Computed values

Task: estimate the the study of a molecule's splitting in DFT (r2SCAN, on a path from the gas that only a learned potential relaxed) result for the (010) surface plane of LiRu<sub>2</sub>B<sub>2</sub> (Cmmm) (remark: on the Li side of (010)).
Answer: H<sub>2</sub>O dissociation barrier starting from the gas-phase molecule at the r2SCAN level 0.00 eV

Q: What does r2SCAN+rVV10 give for the (21-30) surface plane of wurtzite magnesium selenide?
A: The surface energy is 0.61 J/m².

Task: estimate the r2SCAN result for Hf<sub>2</sub>ZrN<sub>2</sub> (R-3m).
Answer: volume 14.1 Å³ per atom

Task: estimate the r2SCAN result for Fe<sub>64</sub>PtSi<sub>63</sub> (Pm-3m).
Answer: volume 10.2 Å³ per atom

Q: What does r2SCAN give for the (110) surface of VMo4Ge3 (I4/mcm)?
A: The non-dissociative NH<sub>3</sub> adsorption energy with the r2SCAN functional is -1.42 eV.

As measured, GeSe (Pnma) has a formation enthalpy of -50.3 kJ/mol (298.15 K, fluorine combustion calorimetry).
Task: estimate the HSE06+D3 result for alpha-GeSe (Pnma).
Answer: E<sub>form</sub> -0.27 eV/atom

Q: What does PBEsol give for the (10-11) surface of Pr2Ir3Al (P63/mmc)?
A: The work function φ is 3.07 eV.

Task: estimate the r2SCAN+rVV10 result for Ag<sub>3</sub>CdF<sub>6</sub> (P2<sub>1</sub>/c).
Answer: maximum magnetic moment on an individual atom 0.50 μ_B, volume magnetization μ<sub>0M</sub> 0.00 T and energy gain of the FM state over the most stable alternative spin configuration -3 meV per magnetic atom

Q: What does r2SCAN give for the (110) surface plane of CaTm<sub>2</sub>Te<sub>4</sub> (P2/m)?
A: The surface energy is 0.48 J/m².

Q: What does r2SCAN+rVV10 give for La<sub>16</sub>FeCu<sub>15</sub>Sb<sub>32</sub> (I-42m)?
A: The density ρ is 7.46 g/cc, the E<sub>hull</sub> (compound itself excluded from the hull) is 7 meV per atom, the cohesive energy is 4.33 eV/atom and the electronic density of states at the Fermi level N(E<sub>F</sub>) is 0.26 per eV per atom.

In experiments on SrCuO2 (phase not stated), the optical gap is 1.8 eV.
Q: What does PBEsol+U+V (U and V by linear response) give for infinite-layer SrCuO2 (P4/mmm) (element: Cu)?
A: The DFT+U+V bandgap E<sub>g</sub> (PBEsol functional) is 1.20 eV.

Task: estimate the r2SCAN (on a learned potential's structures, which DFT didn't relax again where its forces were small, with any size correction from that potential's own relaxations) result for Gd<sub>5</sub>Y<sub>3</sub>O<sub>12</sub> (I2<sub>1</sub>2<sub>1</sub>2<sub>1</sub>) (remark: here with no correction for the supercell's size).
Answer: E<sub>m</sub>(V_O) along the lowest-barrier path 0.91 eV

Task: estimate the r2SCAN result for the (211) surface plane of ErPt<sub>2</sub>Si (Pnma).
Answer: surface energy 1.49 J/m²

Q: What does r2SCAN+rVV10 give for the (10-10) surface of Sc3SnN2 (P63/mmc)?
A: The work function φ is 3.15 eV.

Q: What does r2SCAN give for the (210) surface plane of HfSn (P2<sub>1</sub>3)?
A: The work function φ is 4.23 eV.

Task: estimate the r2SCAN+rVV10 result for iron thiogallate (P-3m1).
Answer: maximum magnetic moment on an individual atom 3.43 μ_B, volume magnetization μ<sub>0M</sub> 0.00 T and energy gain of the FM state over the most stable alternative spin configuration -10 meV per magnetic atom

Q: What does r2SCAN give for the (100) surface of Ca3Mo2O7 (Cmc21)?
A: The electron affinity χ from a semilocal functional is 1.59 eV and the ionization potential (semilocal DFT) is 2.04 eV.

Task: estimate the r2SCAN result for SrRhBi (P21/c).
Answer: Fermi velocity (RMS average) 3.88 10⁵ m/s, plasma frequency along the a axis 2.27 eV, b-axis plasma energy ħω_p 1.95 eV and plasma energy along the c direction 1.83 eV

When Hf (P63/mmc) is measured, the band gap is 0 eV (a metal, no gap).
Task: estimate the r2SCAN result for Hf (Fm-3m).
Answer: calculated band-gap energy 0.00 eV

Q: What does r2SCAN give for BaRh<sub>2</sub>B<sub>2</sub> (I4/mmm)?
A: The density ρ is 6.92 g/cc, the E<sub>hull</sub> (compound itself excluded from the hull) is -44 meV per atom, the cohesive energy is 5.62 eV/atom and the electronic density of states at the Fermi level N(E<sub>F</sub>) is 0.22 per eV per atom.

Q: What does HSE06+D3 give for HfTeSe<sub>4</sub> (P2/m)?
A: The net magnetization is 0.00 μ_B/atom.

Q: What does r2SCANh give for YHf<sub>5</sub>N<sub>4</sub> (C2/m)?
A: The E<sub>form</sub> is -1.51 eV/atom.

Q: What does r2SCAN+rVV10 give for beta-nickelous oxalate?
A: The density ρ is 3.66 g/cc, the E<sub>hull</sub> (compound itself excluded from the hull) is 89 meV per atom and the cohesive energy is 5.78 eV/atom.

Q: What does revTPSS give for Ni<sub>9</sub>GaB<sub>8</sub> (Cmcm)?
A: The volume is 8.4 Å³ per atom.

Task: estimate the r2SCAN result for the (22-43) surface plane of tungsten digermanide (P6<sub>2</sub>22).
Answer: work function φ 4.53 eV

As measured, ZnSe (F-43m) has a formation enthalpy of -163 kJ/mol, or -0.8447 eV/atom (298 K).
Q: What does r2SCAN+rVV10 give for hexagonal zinc monoselenide?
A: The E<sub>form</sub> is -0.82 eV/atom.

Task: estimate the r2SCAN result for a neutral Ge vacancy in V2GeN (P63/mmc).
Answer: vacancy-induced Δμ<sub>tot</sub> 0.97 μ_B

Q: What does r2SCAN give for the (0001) surface of TlY3N2 (P63/mmc) (remark: on the Y side of (0001), next to Y)?
A: The energy of dissociatively adsorbed H<sub>2</sub> with adjacent fragments, using the r²SCAN functional is -2.43 eV.

Task: estimate the HSE06 result for RbAg7Ta4Nb4O24 (I4mm).
Answer: net magnetization 0.00 μ_B/atom

Q: What does r2SCAN give for an isolated Bi impurity in Fe<sub>3</sub>Co (P4/mmm)?
A: The ΔH<sub>sol</sub>(Bi) is 2.59 eV, the solution enthalpy ΔH<sub>sol</sub> of Bi at the solid solubility limit is 2.59 eV and the change in supercell volume due to one Bi atom is 14.7 Å^3.

Task: estimate the r2SCAN result for the (10-14) surface plane of Hf<sub>2</sub>CN (R-3m).
Answer: E<sub>ads</sub>(H) from r2SCAN 0.126 eV

Task: estimate the r2SCAN result for La2Pt3Sn5 (Cmc21).
Answer: volume 23.1 Å³ per atom